Simulation summary

Crystal & Symmetry & System & Functional & Remark & Work function φ [eV] & experiment \\
\hline
Al1 N2 Ti1 (11$\bar{2}$0) & P3m1 & 4.7 Å thick film & PBEsol & - & 3.22 & - \\
Hf1 Ni3 (0001) & R$\bar{3}$m & 19.0 Å thick film & r2SCAN & - & 4.59 & - \\
CoNi3Si4 & - & (100) film, about 8 Å thick (on the ordered crystal's own axes) & LDA & - & 5.21 & - \\
C2 Ge3 Si4 Sn1 (010) & Cm & 5.5 Å thick film & r2SCAN & - & 5.00 & - \\
tin(IV) selenide & - & Bi$_{\mathrm{Sn}}$ in a sheet, 14.3% Bi substitution & PBE & - & 5.94 & - \\
dicalcium nitride (11$\bar{2}$0) & R$\bar{3}$m & 5.4 Å thick film & PBE & - & 2.42 & Ca2N (R-3m): work function 3.5 eV (photoemission) \\
TiNiSi2 & Pmn21 & (100) surface, 3.8 Å film & LDA & - & 4.74 & - \\
TiNiS2 & Imm2 & (010) surface, 16.9 Å film & r2SCAN & - & 4.93 & - \\
aluminum (111) & Fm$\bar{3}$m & 21.0 Å thick film & r2SCAN & - & 4.05 & work function 4.3 eV (single crystal, (111) face) \\
TiCuAl3 & P3m1 & (11-20) surface, 4.2 Å film & PBE & - & 4.21 & - \\
Co2 Mn1 (0001) & P$\bar{3}$m1 & 17.9 Å thick film & PBEsol & doubtful & 4.94 & - \\
HfSi & - & (10-10) film, about 13 Å thick & PBE & - & 4.48 & - \\